formula	symmetry	case	functional	remark	result	expt.
Mn₃Pt	P6₃/mmc	in the unit cell of Mn₃Pb	DFT-HSE06	-	calculated band-gap energy 0.0 eV	unstrained Mn3Pt (cubic L1_2, Pm-3m): band gap = 0 eV (metallic, no gap)
SrGaPO	P3m1	in the unit cell of BaGaPO	B1WC	-	calculated minimum vertical band gap 2.277 eV	-
Nb₂Sn	Fmmm	-	DFT-r2SCAN	-	density of states within about 0.4 eV of the Fermi energy 0.481 states/eV per atom	-
TaNi₃	P6₃/mmc	-	r²SCAN+rVV10	-	cell volume per atom 12 A^3/atom	TaNi3 (Pmmn): volume = 12.34 Å³/atom (diffraction)
Y₃Ag₂AuCu₃In₃	Imm2	-	r²SCAN+D3(BJ)-ATM+SOC	-	cell volume per atom 19 A^3/atom	-
Gd₅YAg₄Al₂	I4/mmm	-	DFT-r2SCAN	-	cell volume per atom 24 A^3/atom	-
Cd₃Mn₂SeTe₄	I4̄m2	-	DFT-r2SCAN	not the ground state	minimum optical phonon frequency ω_min at the Γ point (imaginary modes negative) 30.38 1/cm	-
TaPt	P4/nmm	-1.5% (100) biaxial strain	DFT-r2SCAN	-	cell volume per atom 17 A^3/atom	-
HfCo₃B	Pm3̄m	-	DFT (LDA)	-	incompressibility 256 GPa	-
IrNiCu	I4mm	at 5 GPa	r²SCAN+SOC	-	cell volume per atom 12 A^3/atom	-
Pd₃Zn	Pm3̄m	-	DFT-r2SCAN	-	cell volume per atom 15 A^3/atom	-
Zr₃CuPd₂Al₃	P6̄2m	-	LAK	-	calculated band-gap energy 0.0 eV	-